Task: estimate the r²SCAN+SOC result for a (001) slab of orthorhombic Ca-Mg-Ir compound CaMg2Ir in Cmcm (12.0 Å film).
Answer: work function 3.37 eV

Task: estimate the r²SCAN+D3(BJ) result for a two-dimensional (2D) nanosheet of 1T'-WTe2 in P2_1/m (2 layers).
Answer: work function 4.62 eV
Measurements on WTe2 (Pmn21) find a work function of 4.9 eV ((001) face, laser ARPES).

Task: estimate the DFT-r2SCAN result for a (100) slab of orthorhombic Ca3Al2Si2 (calcium aluminum silicide) in Immm (10.2 Å film).
Answer: work function 3.89 eV

Task: estimate the optPBE-vdW result for a (11-20) slab of trigonal Pd-Au-Sn compound PdAu3Sn6 in P3m1 (9.0 Å film).
Answer: work function 4.52 eV

Q: What does DFT-HSE06 give for the (10-10) surface of Hf2TiAl3 in P63/mmc (13.9 Å film)?
A: The work function is 3.99 eV.

Task: estimate the rev-vdW-DF2 result for a (001) slab of orthorhombic Rh2B (rhodium boride) in Pnnm (7.9 Å film).
Answer: work function 5.33 eV

Task: estimate the vdW-DF-cx result for a (10-10) slab of hexagonal BaTaSe3 (barium tantalum selenide) in P6_3/mmc (12.3 Å film) (remark: doubtful).
Answer: work function 3.08 eV

Task: estimate the HISS result for a (100) slab of tetragonal LaRh2P2 (lanthanum rhodium phosphide) in I4/mmm (8.3 Å film).
Answer: work function 4.10 eV

Task: estimate the r²SCAN+rVV10 result for a (100) slab of orthorhombic V-Ni-Ga compound V4NiGa in Cmmm (3.9 Å film).
Answer: work function 4.50 eV

Q: What does DFT-HSE06 give for a (100)-oriented film of Ca-Au-Ga compound CaAuGa (about 8 Å thick (on the ordered crystal's own axes), with Sr for the outermost Ca)?
A: The work function is 2.50 eV.

Q: What does DFT-HSE06 give for a (10-10) slab of trigonal Ta-W compound Ta4W5 in P-3m1 (7.8 Å film)?
A: The work function is 4.08 eV.

Q: What does DFT-r2SCAN give for a (010) slab of orthorhombic Mn-Fe compound MnFe4 in Fmmm (5.9 Å film) (remark: doubtful)?
A: The work function is 4.89 eV.

Q: What does DFT-PBEsol give for a (001)-oriented film of LaCoGe2 (lanthanum cobalt germanide) (about 8 Å thick, with Ni for the outermost Co)?
A: The work function is 3.95 eV.

Task: estimate the DFT-r2SCAN result for a two-dimensional (2D) nanosheet of monoclinic Ta2CrS6 (tantalum chromium sulfide) in C2/m (2 layers).
Answer: work function 5.34 eV

Q: What does AM05 give for a (100) film of LaTi2Ga4 (about 14 Å thick (on the ordered crystal's own axes))?
A: The work function is 4.06 eV.

Q: What does DFT (LDA) give for a (11-20) slab of rhombohedral Au3Sb2 (gold antimonide) in R-3m (7.9 Å film)?
A: The work function is 5.02 eV.

Task: estimate the DFT-HSE06 result for the (0001) surface of Au3Ag in P63/mmc (9.6 Å film) (remark: doubtful).
Answer: work function 4.85 eV

Task: estimate the DFT-r2SCAN result for a (11-20) slab of rhombohedral Y-Ni-Cu-Ga compound YNi2CuGa4 in R-3m (10.1 Å film).
Answer: work function 4.29 eV

Task: estimate the DFT-r2SCAN result for a (001) film of VMo (about 12 Å thick ({100} on the underlying cubic axes)).
Answer: work function 3.99 eV

Task: estimate the DFT (LDA) result for a (110) slab of tetragonal Ni-In-Al compound Ni3InAl2 in P4/mmm (8.3 Å film).
Answer: work function 4.78 eV

Q: What does DFT-r2SCAN give for the (110) surface of AuInSb in F-43m (11.8 Å film)?
A: The work function is 4.41 eV.

Q: What does DFT-PBEsol give for a neutral Se-site vacancy in a sheet of SbSe2 (48-atom cell)?
A: The work function is 5.26 eV.

Q: What does DFT (LDA) give for a (100) slab of orthorhombic Ni-Ag-Sn compound Ni2AgSn in Ama2 (6.6 Å film)?
A: The work function is 4.90 eV.

Q: What does r²SCAN+rVV10 give for a (110) slab of tetragonal Ni-Cu compound Ni5Cu in P4/mmm (6.9 Å film)?
A: The work function is 4.92 eV.

Task: estimate the DFT-r2SCAN result for a (100) slab of monoclinic Co-Ag-Cu compound CoAg3Cu2 in C2/m (16.4 Å film).
Answer: work function 4.33 eV

Task: estimate the DFT-r2SCAN result for a (100) slab of tetragonal Ca-Au-Bi compound CaAuBi2 in P4/nmm (11.7 Å film).
Answer: work function 3.85 eV

Q: What does HISS give for a (110) slab of tetragonal Pt-Cu compound Pt2Cu3 in P4_2/m (8.2 Å film)?
A: The work function is 4.76 eV.

Task: estimate the optB86b-vdW result for a (110) film of MgSc2Ir (about 9 Å thick (on the ordered crystal's own axes), with Ru for the outermost Ir).
Answer: work function 3.82 eV

Task: estimate the DFT-HSE06 result for a (101) slab of tetragonal Nb4NiAs (niobium nickel arsenide) in P4/mcc (7.8 Å film).
Answer: work function 4.06 eV

Q: What does DFT-HSE06 give for a (10-10) slab of trigonal Mg-In compound Mg7In2 in P-31m (9.5 Å film)?
A: The work function is 3.65 eV.

Q: What does HSE12 give for a (100) slab of tetragonal Ba-Mn-Bi compound BaMn2Bi2 in I4/mmm (9.1 Å film) (remark: not the ground state; doubtful)?
A: The work function is 3.58 eV.

Task: estimate the vdW-DF3-opt2 result for a (001) slab of CrB-type SrGe (14.5 Å film) (remark: doubtful).
Answer: work function 3.07 eV